DFT results

## LiGaMn₂O₆ [R3, rhombohedral], V_O⁰ (site 1 of 2), supercell size: 40 atoms
r²SCAN+rVV10 results
total spin magnetic moment of the cell: 26 μ_B
maximum local spin moment: 3.190 μ_B

## ordered Mg₀.₅Cd₀.₅S [Pmc2₁, orthorhombic], (010) face, 14.1 Å thick film
HISS+SOC results
theoretical band gap E_g: 3.8 eV

## ordered InSe₀.₅S₀.₅ [Imm2, orthorhombic], 2D slab, 1 ML
HSE06+D3(BJ) results
conduction-band effective mass: 0.22 m_0

## BaAl2Ga2O7 [P63/m]
HISS results
Debye temperature from elastic constants: 591.9 K

## Ta3W2Mo [P3m1], (11-20) surface, 6.8 Å film
rev-vdW-DF2 results
remark: doubtful
electronic density of states near the Fermi level (within about 0.2 eV): 0.998 states/eV per atom

## VSe2 [P63/mmc]
DFT-LDA results
net spin moment: 0.1 μ_B/atom

## AgCuAu₂Sn₂ [Cmme, orthorhombic], (110) face, 5.3 Å thick film
HISS results
theoretical band gap E_g: 0.0 eV

## TaAs [Cmcm, orthorhombic]
HSE06 hybrid DFT results
remark: doubtful: it includes the strain energy of another functional's geometry
heat of formation: -0.6 eV atom⁻¹

## L12 TaCo₃
PET-OMat-S (machine-learned potential) results
volume per atom: 12 Å^3/atom
experiment: volume = 12.36 Å³/atom (diffraction)

## LaCoGe₂, film, in (001) orientation,, ~8 Å thick, outermost Co replaced by Cu
DFT (PBEsol) results
avg. NN distance r_NN: 2.558 angstrom
separation of the outermost nuclei along the surface normal: 6.394 angstrom
distance from a substituted site to the nearest host atom in the film: 2.414 angstrom

## D022 NbAl₃, As_Nb, 1/9 substitution
SCAN+rVV10 results
electronic density of states near the Fermi level (within about 0.4 eV): 0.205 states/eV per atom

## TaBSe [R-3m], neutral Ta vacancy, 24-atom cell
HSE06+D3(BJ) results
electronic density of states near the Fermi level (within about 0.4 eV): 0.256 states/eV per atom